First-principles data

crystal, symmetry, case, theory, remark, result, experimental value
BaZn₂O₃, "Immm, orthorhombic", -, DFT-r2SCAN, -, effective mass of electrons 0.32 m_e, -
Cd₂HfZrN₄, "Cmmm, orthorhombic", -, HISS+SOC, -, DOS within ~0.4 eV of EF 0.168 states/eV per atom, -
Cd₂Zn₂S₃Te, "R3m, rhombohedral", -, Stillinger-Weber (force field), -, volume 24.0 Å³/atom, -
RbK₄CuAs₂, "R3̄m, rhombohedral", -, optB86b-vdW, doubtful: it includes the strain energy of another functional's geometry, E_form -0.39 eV atom⁻¹, -
Pt₂B, "P4/mmm, tetragonal", -, MS-B86bl, -, volume 12.8 Å³/atom, -
SrPtO3, Imma, -, DFT-r2SCAN, -, volume 12.6 Å³/atom, -
Sc₄RhCo₂Cd, "R3̄m, rhombohedral", -, PET-OMat-S (machine-learned potential), without LO-TO splitting, top zone-centre optical mode 253 1/cm, -
AuBi₂S₃F, "P2₁/m, monoclinic", fixed AgBi₂S₃F cell, DFT-PBEsol, -, nearest-neighbor distance averaged over all atoms 2.616 angstrom; average nearest-neighbor distance at the 8-coordinate Au site 2.782 angstrom, -
PbSnS₃, "Cmcm, orthorhombic", -, DFT-PBEsol, -, volume 22.7 Å³/atom, -
Mg₂MoInO₆, "R3, rhombohedral", +2% equibiaxial strain in (0001), DFT-HSE06, -, volume 11.3 Å³/atom, -
cadmium diarsenide, "Pna2₁, orthorhombic", -, DFT-HSE06, -, effective mass of electrons 0.18 m_e, CdAs2 (I4122): electron mass = 0.2 m_e
xenon, "Im3̄m, cubic", -, G0W0+BSE, -, Eb^exc of the direct-exciton ground state 1.605 eV; lowest optically allowed excitonic transition energy 8.284 eV; strong-absorption onset (α = 10 μm⁻¹) 8.040 eV; optical reflectance for 589 nm light 3.572 %; n(589 nm) 1.466; n(193 nm) 1.682, "Xe (solid, Fm-3m): exciton binding energy = 1 eV (single crystal, n=1 Frenkel exciton), refractive index = 1.49 (40 K)"
3R-LaCuO₂, -, -0.8% equibiaxial strain in (101̄0), r²SCAN+D4, -, volume 17.8 Å³/atom, unstrained LaCuO2 (R-3m): volume = 18.10 Å³/atom (diffraction)
MgCd6ZnS8, P-42m, at 2 GPa, GLLB-SC, -, effective mass of electrons 0.20 m_e, -
HfCrNb₂C₄, "C2/m, monoclinic", AFM stacking of FM (110) layers, DFT-PBEsol, -, magnetization M 0.00 μ_B/atom, -
Mn2Au4Ni3, C2/m, -, PET-OMat-S (machine-learned potential), -, incompressibility 136 GPa, -